formula, symmetry, case, functional, remark, result, measured
NaIrS₂, "P6₃/mmc, hexagonal", -, TPSS, -, hole mass (harmonic mean over directions) 1.076 m_e, -
K₂CdTiO₄, "I4̄, tetragonal", -, r2SCAN, -, lowest optical phonon at the zone centre (negative if imaginary) 74.94 cm⁻¹; mean electronic relative permittivity 3.138; long-wavelength refractive index (mean over directions) 1.772; birefringence (extraordinary less ordinary index) -0.040, -
TiAl3-type VPt₃, -, "ε_biax = +3% in the (100) plane, all other strains zero", HSE06, -, net moment 0.3 μB per atom, "unstrained VPt3 (I4/mmm): saturation moment per atom = 0.025 μB (4.2 K, high-field magnetization to 150 kOe)"
K₂SeSO₅, "P1, triclinic", -, PBEsol, doubtful, hole mass (harmonic mean over directions) 7.663 m_e, -